formula	space group	case	method	atomic volume [Å³/atom]	experimental value
hcp Cd	-	-	DFT-PBEsol	21.1	volume 21.59 Å³/atom (diffraction)
ScTiBiAlO6	R3	-	CHGNet 0.3.0 (machine-learned potential)	11.8	-
PbLi2PAs	P4mm	-	DFT (LDA)	20.6	-
alpha-GeTe	R3m	-0.8% equibiaxial strain in (11-20)	DFT-PBEsol	25.9	unstrained GeTe (Fm-3m): volume 27.27 Å³/atom (diffraction)
RhRu7	Amm2	-	CHGNet 0.3.0 (machine-learned potential)	14.0	-
CuZr3	Pm-3m	-0.5% axial strain in the [111] direction	MEAM (force field)	20.1	-
Bi2GaTl	P4/mmm	under 6 GPa pressure	revPBE	27.4	-
GeSiCSn	Pmm2	-	DFT-PBE	18.5	-
RuNiSi2	P4/mmm	at 6 GPa	PET-OMat-S (machine-learned potential)	11.7	-
TiCoNi2Al2	P3m1	-	DFT-PBE	12.4	-
InHgLa6C2	P4/mmm	-	SevenNet-0 (machine-learned potential)	28.7	-
Ca8ZnCuO10	R-3m	-	MACE-MPA-0 (machine-learned potential)	13.3	-
B2NP	P-6m2	-	DFT (LDA)	11.7	-
Ti3SrBa2O9	Cmmm	-1.2% axial strain in the [100] direction	MACE-MPA-0 (machine-learned potential)	12.7	-
NiCo5Ti4	P4/mmm	+2.4% axial strain in the [100] direction	PET-OMat-S (machine-learned potential)	12.7	-
ordered Mg1.5Zn0.5SnO4	R-3m	-	DFT-PBEsol	11.3	-
ScTaO4	P-4m2	at 7.5 GPa	DFT-PBEsol	10.1	-
Ruddlesden-Popper Sr2SnO4	I4/mmm	+0.8% biaxial strain in the (110) plane	PET-OMAD-S (machine-learned potential)	14.9	-
rock-salt InP	Fm-3m	-	DFT-PBE	21.2	InP (F-43m): volume 25.41 Å³/atom (diffraction)
Mo3W2Al	Pm	-	DFT-r2SCAN	15.6	-
InV2C	P63/mmc	-	PET-OMat-S (machine-learned potential)	13.5	-
Bi3Lu4P	Pm-3m	-	DFT-PBEsol	26.7	-
RuHfPb2O6	I4/m	-1.2% equibiaxial strain in (110)	CHGNet 0.3.0 (machine-learned potential)	13.3	-
SnZnN2	R3m	under 3 GPa pressure	PET-MAD-S 1.6 (machine-learned potential)	13.3	-